First-principles data

When V2O5 (Pmmn) is measured, the volume is 12.80 Å³/atom (292 K, diffraction). With r²SCAN, we obtain for high-pressure δ-vanadia a volume of 10 Å³/atom.
Calculations on orthorhombic Ba3Cu2Ga [Cmcm, No. 63] with r²SCAN yield a volume of 38 Å³/atom.
With r2SCAN+rVV10, we obtain for trigonal LiYZn2S4 [P-3m1, No. 164] a volume of 20 Å³/atom.
With r²SCAN, we obtain for orthorhombic Fe2Ru3Al [Cmmm, No. 65] a volume of 13 Å³/atom.
With r2SCAN+rVV10, we obtain for MgSnO [I4/mmm] a volume of 17 Å³/atom.
Calculations on rhombohedral Fe3MoO6 [R-3, No. 148] with r2SCAN+U yield a volume of 11 Å³/atom.
With r²SCAN, we obtain for monoclinic AgTcO(AsO4) [C2/c, No. 15] a volume of 13 Å³/atom.
With r²SCAN, we obtain for CaAgTe2 [C2] a volume of 30 Å³/atom.
With r2SCAN+rVV10, we obtain for triclinic NdAlBi2 [P-1, No. 2] a volume of 27 Å³/atom.
Calculations on monoclinic Co2Fe6VO8(PO4)3 [C2, No. 5] with r2SCAN+U yield a volume of 11 Å³/atom.
Calculations on rhombohedral Pt3S2 [R-3m, No. 166] with r2SCAN+rVV10 yield a volume of 17 Å³/atom.
Calculations on Tl2MoO6 [C2/c] with r²SCAN yield a volume of 13 Å³/atom.
Calculations on TiNb2Mn4Zn [P4/mmm] with r²SCAN yield a volume of 15 Å³/atom.
With r2SCANh, we obtain for BeB2C2 [Pm] a volume of 8 Å³/atom.
Calculations on BaFe4O4(AsO4)2 [R3m] with r2SCAN+U yield a volume of 13 Å³/atom.
Calculations on rhombohedral Y3O3TeCl [R3m, No. 160] with r2SCAN+rVV10 yield a volume of 19 Å³/atom.
With r²SCAN, we obtain for triclinic Fe8B15C [P1, No. 1] a volume of 7 Å³/atom.
With r²SCAN, we obtain for tetragonal La5Fe2Ga [I4/mcm, No. 140] a volume of 28 Å³/atom.
With r²SCAN, we obtain for Fe3BeSi2 [P-3m1] a volume of 10 Å³/atom.
With r²SCAN, we obtain for tetragonal BeGa2SiN4 [I-4, No. 82] a volume of 10 Å³/atom.
With r2SCAN+rVV10, we obtain for monoclinic VCr2CoAs3 [C2/m, No. 12] a volume of 15 Å³/atom.
With r2SCAN+rVV10, we obtain for tetragonal ScMn2Si2 [I4/mmm, No. 139] a volume of 15 Å³/atom.
With r²SCAN, we obtain for tetragonal MgTa [P4/nmm, No. 129] a volume of 20 Å³/atom.
With r2SCAN+rVV10, we obtain for monoclinic AlZr2Se6 [C2/m, No. 12] a volume of 26 Å³/atom.